According to DFT (PBE), tetragonal Li₂NaPS₄ in I4̄ has a unit-cell edge length a of 5.668 Å and a cell length c of 11.06 Å. According to DFT (PBE), trigonal SnSi₃ in P3m1 has a unit-cell edge length a of 4.054 Å and a cell length c of 6.728 Å. At the DFT (PBE) level, an Ag_Zn center in trigonal ZnMgO₂ in P3m1 (1/9 substitution) shows a unit-cell edge length a of 3.309 Å, a cell length c of 5.264 Å, an average distance from the dopant site to its 4 nearest neighbors of 2.237 Å and a ΔV/V (per-atom volumes) of 1.654 %. According to r2SCAN meta-GGA, CuAl2-type RhZr₂ has a unit-cell edge length a of 6.495 Å and a cell length c of 5.649 Å. As measured, it has a = 6.49, c = 5.605 Å (CuAl2 type, reacted at 1130 C). According to DFT (PBE), a N_O center (site 1 of 5) in orthorhombic NbTaO₅ in Pmc2₁ (10% N-doped) has a unit-cell edge length a of 3.618 Å, a b of 12.04 Å, a cell length c of 5.792 Å, an average distance from the dopant site to its 2 nearest neighbors of 2.006 Å and a ΔV/V (per-atom volumes) of 1.433 %. At the PBE+D3(BJ) level, VSnS4 in P2/m shows a unit-cell edge length a of 5.414 Å, a b of 3.446 Å, a cell length c of 6.267 Å, a density ρ of 4.231 g/cc, a mean nearest-neighbour distance of 2.411 Å and a conventional-cell β of 90.69 deg. At the DFT (PBEsol) level, LaCuSb2 in P4/nmm shows a unit-cell edge length a of 4.342 Å, a cell length c of 10.19 Å, a density ρ of 7.708 g/cc, a mean nearest-neighbour distance of 2.898 Å and a smallest interatomic separation of 2.644 Å. Experiment gives LaCuSb2 (P4/nmm) a = 4.367, c = 10.373 Å (295 K, powder XRD with Si standard). At the r2SCAN meta-GGA level, a N_O center (next to 1 W) in tetragonal tungsten trioxide in P4/ncc (8.33% N-doped) shows a unit-cell edge length a of 5.269 Å and a ΔV/V (per-atom volumes) of 1.104 %.